ordered Sc0.25Ga0.25Al0.5N (space group P2/m, monoclinic) by PET-OMat-S (machine-learned potential) => cell volume per atom 10 Å³/atom
LiBeAs (space group P4/nmm, tetragonal) by GGA-PBE => cell volume per atom 15 Å³/atom [measured: volume 14.57 Å³/atom (diffraction)]